Formula	Space group	Case	observed	Method	Result
SrCuSeF	P4/nmm	-	SrCuSeF (P4/nmm): optical gap = 2.8 eV (at an unstated temperature, by optical transmission, on a film)	HSE06	calculated smallest direct gap 2.431 eV
trigonal Sb4TeSe3Cl4	P3m1	-	-	r²SCAN+D3(BJ)	calculated smallest direct gap 1.244 eV
monoclinic WSSe	Pm	-	WSSe (alloy, P63/mmc): optical gap = 1.77 eV (1 layer, micro-photoluminescence peak)	HSE06	calculated smallest direct gap 1.711 eV
thiourea (CH4N2S) phase VI	-	1 GPa	-	rVV10	calculated smallest direct gap 3.147 eV
rhombohedral TiPt2S6	R-3	3 GPa	-	B3PW91	calculated smallest direct gap 1.914 eV
monoclinic LiLu2NbO6	P21/c	-	-	HSE06	calculated smallest direct gap 5.309 eV
cubic RhBiSe	P213	6 GPa	-	PBEsol	calculated smallest direct gap 0.692 eV
Te2O2SeS	Pm	-	-	CAM-B3LYP	calculated smallest direct gap 5.112 eV; median energy of the optical transitions 7.899 eV
monoclinic MgSn3PbSe5	Cm	+0.5% strain applied along the [001] axis	-	optB88-vdW	calculated smallest direct gap 0.646 eV
dry ice (carbon dioxide)	-	-	-	HSE06+D3	calculated smallest direct gap 8.563 eV; elastic constant C44 4.09 GPa
rhombohedral Mg2PbHg2Te5	R3m	-	-	HSE06	calculated smallest direct gap 0.790 eV
monoclinic C8H4P2	P21/c	-	-	LDA	calculated smallest direct gap 2.046 eV
trigonal Pb5CdSeTe5	P3m1	(0001) in-plane biaxial strain of -2.4%	-	HSE03	calculated smallest direct gap 1.002 eV
orthorhombic NaCu3ZrSe2S2	Cmm2	-	-	HSE06	calculated smallest direct gap 2.916 eV; median energy of the optical transitions 6.644 eV
trigonal CuSc2AlO5	P3m1	-	-	HSE06	calculated smallest direct gap 1.488 eV; median energy of the optical transitions 9.010 eV
orthorhombic C3H20N4S10	Fmm2	1 GPa	-	PBE0	calculated smallest direct gap 3.231 eV
trigonal Cd3Be5S4Se4	P3m1	4 GPa	-	sX-LDA	calculated smallest direct gap 1.274 eV
rhombohedral Mg2Cu3SbO6	R-3c	(10-10) in-plane biaxial strain of -2.4%	-	N12-SX	calculated smallest direct gap 2.719 eV
orthorhombic GaInPAs	Pmm2	2 GPa	-	GW (G0W0@HSE06)	calculated smallest direct gap 1.530 eV
bismuth oxide iodide	-	sheet, ε_biax = +1.5% in plane	-	HSE06@PBE	calculated smallest direct gap 2.572 eV
rhombohedral C5N4	R3c	under +6.75% shear between [1-100] and [11-20]	-	DD-RSH-CAM	calculated smallest direct gap 10.22 eV
monoclinic K2Pt4SeS5	Cm	same cell size and shape as Rb2Pt4SeS5	-	r²SCANh	calculated smallest direct gap 2.092 eV
orthorhombic MgAs2	Cmce	-	-	HSE06	calculated smallest direct gap 0.476 eV
trigonal ZrTi4O10	P-3m1	-	Ti0.8Zr0.2O2 (I41/amd): band gap = 3.29 eV (nanostructure, UV/vis spectroscopy)	rVV10	calculated smallest direct gap 2.375 eV
Li2Ba2SbBi	P-6m2	+1.5% shear strain between [0001] and [11-20]	-	PBEsol	calculated smallest direct gap 0.693 eV
monoclinic C8H8I4	P21/c	-	-	rVV10	calculated smallest direct gap 2.250 eV
trigonal SrTlO6I	P312	-2% strain applied along the [1-100] axis	-	SOGGA11	calculated smallest direct gap 2.450 eV
tetragonal Cs3TaSe4	I-42m	-	-	HSEsol	calculated smallest direct gap 3.101 eV
monoclinic C7H4Cl2O	P21	(001) in-plane biaxial strain of +3%	-	HISS	calculated smallest direct gap 4.325 eV
InAl4N2P3	R3m	+1% biaxial strain in the (0001) plane	-	HSE06	calculated smallest direct gap 0.684 eV; energy relative to the unstrained cell 2.371 meV/atom; mean in-plane stress, positive in tension 2.196 GPa
chalcopyrite ZnGeP2	I-42d	-	smallest direct gap = 2.37 eV (chalcopyrite, 298 K)	HSE06	calculated smallest direct gap 2.093 eV
alpha-zinc phosphide	-	-	band gap = 1.5 eV	HSE06	calculated smallest direct gap 1.205 eV